Simulation summary

MgPtIn (space group Pnma) was studied in r2SCAN meta-GGA, where its formation energy equals -0.66 eV per atom.
Within r2SCAN+rVV10, AgCuHgSiS4 (space group Pc) (no spin) is found to have a theoretical density of 5.37 g/cm³ and a cohesive energy (E_coh) of 3.60 eV per atom.
Within r2SCAN meta-GGA, Ba8Zn7Pt(CO3)8F16 (space group P-6) (no spin) is found to have a theoretical density of 5.22 g/cm³ and a cohesive energy (E_coh) of 5.23 eV per atom.
Within r2SCAN+rVV10, BiInO2 (space group Imma) is found to have a formation energy of -1.15 eV per atom.
Within r2SCAN+rVV10, TiNb2C2 (space group R-3m) is found to have a formation energy of -0.79 eV per atom.
Within r2SCAN meta-GGA, the (100) surface of La3GaC (space group Pm-3m) is found to have a surface formation energy of 0.68 J/m^2.
Within r2SCAN+rVV10, the (001) surface of Ti3Nb2 (space group I4/mmm) is found to have a surface formation energy of 1.95 J/m^2.
The (0001) surface of AlB2-type manganese diboride was studied in r2SCAN meta-GGA (remark: on (0001), O next to Mn, H to B and Mn), where its r2SCAN E_act for surface dissociation of H2O (gas-phase initial state) equals 0.13 eV, its r2SCAN activation energy for dissociation of adsorbed H2O equals 0.75 eV and its energy of the H2O dissociation transition state with the r2SCAN functional equals 0.133 eV.
TiMn6Al5 (space group Immm) was studied in r2SCAN meta-GGA, where its mean E_vac for a set of vacancies equals 0.92 eV.
Within r2SCAN meta-GGA, FeCo6 (space group R-3) is found to have a net magnetization of 1.94 μB/atom.
Within r2SCAN meta-GGA, K2Nb3Se6 (space group Amm2) is found to have a shear modulus of 29 GPa and a modulus of elasticity in tension of 74 GPa.
ZnMnF6 (space group R-3) was studied in r2SCAN meta-GGA, where its shear modulus equals 34 GPa and its modulus of elasticity in tension equals 78 GPa.
SrPbS2 (space group R-3m) was studied in r2SCAN meta-GGA, where its theoretical density equals 5.46 g/cm³, its signed distance to the hull of all other phases (positive above) equals 24 meV per atom and its cohesive energy (E_coh) equals 4.18 eV per atom.
Within r2SCAN+rVV10, the (110) surface of Ca3MoO6 (space group P2_1/c) is found to have a surface formation energy of 1.27 J/m^2.
The (42-1) surface of Ag3BiSe4 (space group C2/m) was studied in r2SCAN meta-GGA, where its work function φ equals 5.00 eV.
The (01-18) surface of Nb3C2 (space group R-3m) was studied in r2SCAN meta-GGA, where its work function φ equals 3.59 eV.
Ag2CdGeTe2Se2 (space group C2) was studied in HSE06 hybrid DFT, where its calculated VBM–CBM gap equals 0.95 eV.
A neutral S monovacancy in NdPS (space group Pnma) (S-rich) was studied in r2SCAN+rVV10, where its ΔEf equals 3.73 eV.
Within r2SCAN meta-GGA, V40SiC16 (space group P1) (no spin) is found to have a volume per atom of 10.7 Å³ per atom.
Ce2Rh6Be (space group Fm-3m) was studied in r2SCAN meta-GGA, where its particle elongation (Gibbs–Wulff construction) equals 1, its equilibrium crystal shape (ECS) flatness equals 1, its surface energy weighted by Wulff facet area fractions equals 1.846 J/m^2, its 5 nm particle formation energy equals -0.483 eV per atom and its sphericity of the Wulff shape equals 0.97.
BaCr2O4 (space group Pmmn) was studied in HSE06 hybrid DFT, where its calculated VBM–CBM gap equals 3.77 eV.
Sc2SbP (space group P63/mmc) was studied in r2SCAN meta-GGA, where its net magnetization equals 0.00 μB/atom.
Within the study of a defect (r2SCAN, against HSE06's band edges), As-site Se in Be2GeSiAs4 (space group I-4) is found to have an E_f(defect) at EF = (EV + EC)/2 for the most favorable chemical potentials of 1.13 eV.
Within HSE06 hybrid DFT, CaAl2Si2-type BaCd2As2 is found to have a calculated VBM–CBM gap of 0.98 eV. When it is measured, the band gap is 0.4 eV (CaAl2Si2-type trigonal, ceramic, four-probe electrical resistivity versus temperature).
Ce3Au6Sn5 (space group Pmmn) was studied in r2SCAN+rVV10, where its theoretical density equals 11.37 g/cm³, its signed distance to the hull of all other phases (positive above) equals -24 meV per atom, its cohesive energy (E_coh) equals 4.45 eV per atom and its DOS at the Fermi level equals 0.40 per eV per atom.
BiIr2O6 (space group P-31m) was studied in HSE06 hybrid DFT, where its calculated direct gap Eg^dir equals 0.79 eV.
Within r2SCAN meta-GGA, Pd3Bi2Se2 (space group C2/m) is found to have a net magnetization of 0.00 μB/atom.
The (110) surface of Zn3Ta2O8 (space group C2/c) was studied in r2SCAN meta-GGA, where its valence band maximum below the vacuum level equals 7.50 eV.
Within r2SCAN meta-GGA, Sr2PdGe3 (space group Fmmm) is found to have a volume per atom of 24.5 Å³ per atom.
Within r2SCAN meta-GGA, the (310) surface of Co4RuGa (space group C2/m) is found to have a work function φ of 4.78 eV.
The (112) surface of SrMg6In2 (space group P4/mmm) was studied in RPBE, where its RPBE ΔE_ads(*N) equals -0.34 eV.
Within an estimate of Ce³⁺'s light (r2SCAN+U ΔSCF and a learned potential's force constants, scaled to measurement), aluminate sodalite Sr4Al6O12S is found to have an estimated Eem (Ce³⁺, 5d→4f) of 3.67 eV.